First-principles data

formula	space group	system	method	remark	volume [Å³/atom]	experimental value
HfO6Pb2Sn	P4/mmm, No. 123	-	PET-OMAD-S (machine-learned potential)	-	13.7	-
ordered MoS1.5Se0.5	P3m1, No. 156	-	GFN1-xTB (tight binding)	doubtful: it relaxed to a cell whose proportions differ from the given one's by over 8%	18.5	-
beta-molybdenum disilicide	-	-	PBEsol	-	13.2	MoSi2 (I4/mmm): volume 13.42 Å³/atom (diffraction)
NiC	Fm-3m	-	MACE-MPA-0 (machine-learned potential)	-	8.4	-
C4N2Nb3Ta3	Pm, No. 6	+1.5% uniaxial strain along [001]	PBE	-	12.1	-
Mn3IrN	Pm-3m	-	r²SCAN	doubtful	10.4	volume 11.98 Å³/atom (diffraction)
AlLu2O6Sc	R-3, No. 148	-	PET-OMAD-S (machine-learned potential)	-	11.5	-
InMnNa3Tl	C222_1, No. 20	-	PBE	-	27.9	-
Au5CuSn6	P-3m1, No. 164	+1.6% biaxial strain in the (0001) plane	r²SCAN	-	22.7	-
iridium oxide	P4_2/mnm, No. 136	-	PET-MAD-S 1.6 (machine-learned potential)	-	10.6	volume 10.68 Å³/atom (diffraction)
FeB-type NiY	-	+0.8% biaxial strain in the (001) plane	PBEsol	-	19.4	unstrained NiY (Pnma): volume 20.34 Å³/atom (diffraction)
PbRuSb2	R3m, No. 160	at 4 GPa	PBEsol	-	23.7	-
simple cubic bismuth	-	-	RPBE	-	35.9	Bi (R-3m): volume 34.99 Å³/atom (4 K, diffraction)
Al4N3P	P-43m, No. 215	-	r²SCAN+SOC	-	12.6	-
In2LiPd	Fm-3m, No. 225	-	MACE-MPA-0 (machine-learned potential)	-	18.2	-
lithium nitride	P6/mmm, No. 191	+0.5% uniaxial strain along [0001]	r²SCAN	-	11.2	unstrained Li3N (P6/mmm): volume 11.36 Å³/atom (diffraction)